First-principles data

crystal; symmetry; case; method; remark; result; experiment
GaIrTb; Pnma; -; r²SCAN; -; volume 19.0 A^3/atom; -
orthorhombic perovskite yttrium indate; -; without spin polarization; r2SCANh; -; calculated band gap Eg 4.27 eV; YInO3 (P63cm): band gap 3.8 eV (powder, diffuse reflectance edge)
Al4GeMn4; P4/nmm; -; r²SCAN; the magnetic order is undecided; "maximum atomic magnetic moment μ_max 3.15 μB; μ_0M_s 0.00 T; magnitude of the spin polarisation P at the Fermi energy 0.00 %; FM stabilisation energy against the most favourable competing order -35 meV per magnetic atom"; -
kusachiite (bismuth cuprate); -; -; r2SCAN+U; -; volume 15.1 A^3/atom; volume 14.90 Å³/atom (diffraction)
LaAu3O6; C2/c; -; r²SCAN; -; formation energy from the elements -1.14 eV atom⁻¹; -
F12InNa3Zn4; Pm; -; r2SCAN+rVV10; -; formation energy from the elements -2.65 eV atom⁻¹; -
Bi2S3 (bismuth sulphide); R-3m; -; vdW-DF-cx; -; "density 6.65 g/cm³; energy relative to the most stable decomposition products 26 meV atom⁻¹"; Bi2S3 (bismuthinite, Pnma): density 6.81 g/cm³ (mineral, from specific gravity)
AgAlBeTe3; Cc; without spin polarization; r2SCAN+rVV10; -; volume 27.5 A^3/atom; -
B4FeRe(011) slab; Pmma; -; GGA-PBEsol; -; workfunction 4.94 eV; -
Ni6SbW; P-3m1; -; r²SCAN; -; net spin moment 0.00 μB per atom; -
LaScGe; I4/mmm; -; GGA-PBEsol; -; incompressibility 60 GPa; -
C40 niobium disilicide(10-13) slab; P6222; -; r²SCAN; -; surface energy per unit area 2.35 J/m²; -
HfN4Si2; P-3m1; -; r²SCAN; -; "shear modulus of elasticity 83 GPa; Young's modulus 196 GPa"; -
AlTiNbO6; I4; -; GGA-PBEsol; -; incompressibility 111 GPa; -
BeHg3Se4; I-42m; -; a search for surface states (r2SCAN+rVV10); "may differ on a face or cut of like energy; a narrow gap among heavy atoms, without spin-orbit coupling"; "calculated energy depth to which empty surface states extend into the bandgap 0.00 eV; calculated intrusion of filled surface bands into the bulk gap 0.00 eV; calculated total in-gap energy width of surface states 0.00 eV"; -
KLi2NbS4(101) slab; I-42m; against: InP; r2SCAN+rVV10; about 1.5 eV more on a face of like energy; "semi-local DFT ionization potential (IP) 5.28 eV; electron affinity at the semilocal level 2.89 eV"; -